Computed values

## HgAs2 [Fmmm]
PET-MAD-S 1.6 (machine-learned potential) results
E_form: 0.34 eV atom⁻¹

## LaYRu2Si2 [P4mm]
DFT (PBEsol) results
calculated E_gap: 0.00 eV

## ordered Cd0.25Zn0.75Se0.25Te0.75 [Amm2]
DFT (PBEsol) results
Debye temperature from elastic constants: 208.3 K

## intermetallic TaAl [P-6m2]
r2SCAN meta-GGA results
V/N: 17.0 Å³ per atom

## spinel MgV2O4, +2% equibiaxial strain in (001)
r2SCAN-L results
remark: not the ground state
DOS near EF (about ±0.4 eV): 0.481 states/eV per atom
spin polarization ratio near the Fermi energy: 97.73 %
maximum spin magnetic moment on a single atom: 1.830 μ_B
experiment: MgV2O4 (Fd-3m): ordered moment = 0.47 μB (for V, the component along c, at a low temperature, by neutron diffraction, on a single crystal)

## rubidium aluminum indium iodide RbAlIn2I6 [R3]
PET-MAD-S 1.6 (machine-learned potential) results
E_form: -0.93 eV atom⁻¹

## Sc3S4 [I4/mmm], +0.8% biaxial strain in the (100) plane
HSE06 hybrid DFT results
calculated E_gap: 0.00 eV

## intermetallic ZrAuGaSn [P-1]
DFT-LDA results
DOS near EF (about ±0.4 eV): 0.443 states/eV per atom